Simulation summary

With HSE06@PBE, we obtain for 3C-GaP (ε<sub>biax</sub> = -0.8% in the (001) plane) a calculated smallest direct gap of 2.837 eV. Experimentally, unstrained GaP (F-43m) has a smallest direct gap of 2.77 eV (E0 transition).
With GW (G0W0 from PBE), we obtain for Janus SnSSe a calculated smallest direct gap of 1.808 eV.
With HSE06 hybrid DFT, we obtain for BN (space group F-43m) (uniaxial [110] strain of -1%) a calculated smallest direct gap of 10.44 eV. Experiment gives BN (hexagonal (layered), P63/mmc) a smallest direct gap of 6.42 eV (film, 300 K, photocurrent excitation spectroscopy).
With DFT (PBEsol), we obtain for zinc-blende GaAs (space group F-43m) a calculated smallest direct gap of 0.410 eV. In experiments on it, the band gap is 1.42 eV (sphalerite, 298 K).
With HSE06@PBE, we obtain for cubic perovskite LiBaF<sub>3</sub> (uniaxial [001] strain of +1%) a calculated smallest direct gap of 8.814 eV. Measurements on unstrained LiBaF3 (Pm-3m) find an optical gap of 10.08 eV (single crystal, VUV absorption edge).
Calculations on Ba2CuO2Cl (space group R-3m) with HSE06 hybrid DFT yield a calculated smallest direct gap of 3.929 eV.
Calculations on GaAlN<sub>2</sub> (space group P4/mmm) (at p = 5 GPa) with HSE06@PBE yield a calculated smallest direct gap of 3.638 eV.
Calculations on B1 NaCl with WC yield a calculated smallest direct gap of 5.049 eV. When it is measured, the band gap is 8.5 eV.